Within r²SCAN+rVV10, Te substituting for Cl (site 2 of 3) in TiN3Cl3 in P-1 (1 in 12) is found to have a calculated widest gap in the density of states around E_F of 0.767 eV and a calculated gap between the highest occupied and lowest unoccupied levels of 0.767 eV.

Al2CaPtZn in I4mm was studied in r²SCAN+SOC, where its mean density of states in a window of roughly ±0.4 eV centred on E_F equals 0.457 states/eV per atom.

Substitutional As on the Si site (AsSi) in iron disilicide (FeSi2) in P4/mmm (1 out of 16) was studied in DFT (LDA) (remark: doubtful: it includes the strain energy of another functional's geometry), where its substitution energy equals 1.26 eV.

Within DFT (r2SCAN), a neutral vacancy on the Ag sublattice (VAg) in AgF6Te in Fm-3m (32-atom supercell, referenced to the pure elements) (remark: doubtful) is found to have an E_f of 0.55 eV.

Substitutional Sn on the Ti site (SnTi) in titanium disulfide (TiS2) in I41/amd (1 out of 8) was studied in hybrid DFT (HSE06) (remark: doubtful: it includes the strain energy of another functional's geometry), where its substitution energy equals 3.54 eV.

GaNi2V in P4/mmm was studied in DFT (PBEsol), where its mean density of states in a window of roughly ±0.2 eV centred on E_F equals 0.961 states/eV per atom and its average Fermi velocity equals 3.123 10⁵ m/s.

Within r²SCAN+D4, a neutral vacancy on the As sublattice (VAs) (site 2 of 3) in Al2As5In3 in C2/m (periodic cell with 30 atoms) is found to have a mean density of states in a window of roughly ±0.4 eV centred on E_F of 0.300 states/eV per atom.

AsCdPSr2 in Cmc21 was studied in r²SCAN+D4, where its V/N equals 27.8 A^3/atom.

A neutral vacancy on the Sc sublattice (VSc) (site 1 of 2) in Ge3Mn2PdSc3 in Amm2 (36-atom supercell, referenced to the pure elements) was studied in DFT (r2SCAN) (remark: not the ground state; doubtful), where its E_f equals 3.56 eV.

Within DFT (PBEsol), a neutral Se-on-In antisite (site 1 of 3) in a sheet of In7GaSe8 (32-atom cell) is found to have a total magnetization of the cell of 1 μB and a maximum spin magnetic moment on a single atom of 0.370 μB.

A (110) slab of InMg3Pd2 in P4/mmm (thickness t = 4.4 Å) was studied in r²SCAN+SOC, where its WF equals 3.96 eV.

Au3Cu2Mg2 in I4mm was studied in DFT (r2SCAN), where its mass density equals 11.38 g/cm^3, its nearest-neighbor distance averaged over all atoms equals 2.707 Å, its average distance from Mg to its 10 nearest neighbors equals 2.776 Å and its average distance from Cu to its 10 nearest neighbors equals 2.758 Å.

Within PET-OMat-S (machine-learned potential), a (11-20) slab of AuBaGe in P-6m2 (thickness t = 8.9 Å) is found to have a specific surface energy of 0.62 J m-2.

Within r²SCAN+SOC, neutral interstitial C (C_{i}) in BaCaMgZn in F-43m (32-atom supercell, referenced to the pure elements) (remark: doubtful: it includes the strain energy of another functional's geometry) is found to have an E_f of 1.16 eV.

Within r²SCAN+D3(BJ), a two-dimensional (2D) nanosheet of S3SeW2 in Pc (number of layers: 2) is found to have a cleavage energy of 0.49 J m-2.

Within r²SCAN+D3(BJ), β-vanadium(V) oxide in P21/m is found to have an electron band mass of 1.09 m_0.

A neutral Mg-on-Ir antisite in MgIrO4 in P21/c (24-atom cell, from the pure elements) was studied in SevenNet-l3i5 (machine-learned potential), where its E_f equals -0.16 eV.

Substitutional Ta on the Nb site (TaNb) in MoNbW4 in Amm2 (1 out of 6) was studied in r²SCAN+SOC, where its mean density of states in a window of roughly ±0.4 eV centred on E_F equals 0.390 states/eV per atom.

Within DFT (r2SCAN), substitutional W on the Ta site (WTa) in K3O9ScTa2 in P-3m1 (25% W doping) is found to have a mean density of states in a window of roughly ±0.4 eV centred on E_F of 0.474 states/eV per atom.

Within DFT (PBEsol), a (010) slab of O3RuV in P-1 (thickness t = 12.7 Å) (remark: doubtful) is found to have a specific surface energy of 1.39 J m-2.

Within optB86b-vdW, the (100) surface of MgLaIrGe2 in I-4m2 (8.3 Å film) is found to have a mean density of states in a window of roughly ±0.2 eV centred on E_F of 0.648 states/eV per atom.

Within DFT (PBEsol), a neutral vacancy on the Al sublattice (VAl) (site 1 of 5) in Al5In3N6P2 in P3m1 (64-atom supercell, referenced to the pure elements) is found to have an E_f of 5.05 eV.

Within r²SCAN+SOC, neutral interstitial Cu (Cu_{i}) in Cd3Te4Zn in Pmc21 (32-atom supercell, referenced to the pure elements) (remark: doubtful: it includes the strain energy of another functional's geometry) is found to have an E_f of 2.01 eV.

In experiments on MgSiAs2 (I-42d), the band gap is 1.83 eV. Within r²SCAN+D3(BJ), chalcopyrite magnesium silicon arsenide in I-42d is found to have a calculated widest gap in the density of states around E_F of 1.481 eV and a calculated gap between the highest occupied and lowest unoccupied levels of 1.481 eV.